Computed values

Tl3PS4 (Pnma), on the r2SCAN+rVV10 structure by PBE0 → calculated lowest direct bandgap 3.29 eV; vs experiment: band gap = 2.0 eV (from S K emission and absorption edges, error 0.2 eV, X-ray emission and absorption)
LBO (lithium triborate) by HSE06+D3 → calculated lowest direct bandgap 8.42 eV; vs experiment: band gap = 7.75 eV (298 K, direct)
osmium(VIII) oxide (C2/c, monoclinic) by HSEsol → calculated lowest direct bandgap 5.10 eV
antifluorite sodium telluride, at the r2SCAN+rVV10 geometry by QSGW → calculated lowest direct bandgap 4.69 eV
alpha-tin(II) selenide by PBE+D3 → calculated lowest direct bandgap 0.53 eV; vs experiment: smallest direct gap = 1.2 eV (orthorhombic, 300 K)
strontium peroxide (I4/mmm, tetragonal) by HSEsol → calculated lowest direct bandgap 4.34 eV
samarium orthoaluminate (Pnma, orthorhombic) by HSEsol (remark: 4f levels left out) → calculated lowest direct bandgap 6.26 eV
antimonselite (antimony(III) selenide), at the r2SCAN+rVV10 geometry by B3LYP → calculated lowest direct bandgap 1.81 eV; vs experiment: smallest direct gap = 1.17 eV (orthorhombic, 298 K)
cubanite (CuFe2S3) (Pnma) by r2SCANh → calculated lowest direct bandgap 1.72 eV
yellow-phase cesium tin triiodide, at the r2SCAN+rVV10 geometry by G₀W₀@r2SCAN, plus r2SCAN's shift by spin-orbit coupling → calculated lowest direct bandgap 3.28 eV
Co2 Na7 O6 (C2/c, monoclinic) by HSEsol → calculated lowest direct bandgap 2.29 eV
orthorhombic α-copper thiocyanate, structure relaxed at the r²SCAN level by HISS → calculated lowest direct bandgap 4.27 eV; vs experiment: CuSCN (rhombohedral beta-CuSCN, R3m): smallest direct gap = 3.84 eV (film, UV-vis absorption)
powellite (calcium molybdate) by HSE06 → calculated lowest direct bandgap 5.06 eV; vs experiment: band gap = 4.5 eV (tetragonal scheelite, single crystal, optical absorption)
B5 Cd1 K3 O10 (P21/c, monoclinic), structure relaxed at the r²SCAN level by mTASK → calculated lowest direct bandgap 6.67 eV
wolframite-type magnesium tungsten oxide (P2/c, monoclinic), structure relaxed at the r²SCAN level by DD-RSH-CAM with spin-orbit coupling → calculated lowest direct bandgap 6.24 eV; vs experiment: band gap = 4.06 eV (wolframite, monoclinic)
PtS (P42/mmc) by LAK → calculated lowest direct bandgap 0.84 eV; vs experiment: optical gap = 0.8 eV (298 K)
CsTa3O6(SeO3)2 (P-3m1), on the r2SCAN structure by r2SCAN0 → calculated lowest direct bandgap 5.26 eV
alpha-copper gallium oxide by B3LYP → calculated lowest direct bandgap 3.90 eV; vs experiment: CuGaO2 (Pna21): optical gap = 1.47 eV (at an unstated temperature, by diffuse reflectance, on a powder)
half-Heusler lithium zinc phosphide by PBE → calculated lowest direct bandgap 1.51 eV
vanadium(III) chloride (R-3, rhombohedral) by HSE06+D3 → calculated lowest direct bandgap 2.50 eV; vs experiment: VCl3 (R-3): band gap = 2.08 eV (film, 1 layer, 4.3 K, scanning tunnelling spectroscopy)
vacancy-ordered double perovskite cesium hexabromotellurate, at the r2SCAN+rVV10 geometry by r2SCAN0 → calculated lowest direct bandgap 3.56 eV
chalcopyrite cadmium germanium phosphide (I-42d, tetragonal), structure relaxed at the r²SCAN level by HSE06 with spin-orbit coupling → calculated lowest direct bandgap 1.67 eV; vs experiment: band gap = 1.8 eV
Hg3AsS4Cl (P63mc) by HSE06 → calculated lowest direct bandgap 2.78 eV
layered LiVO2 (R-3m) by HSEsol → calculated lowest direct bandgap 2.82 eV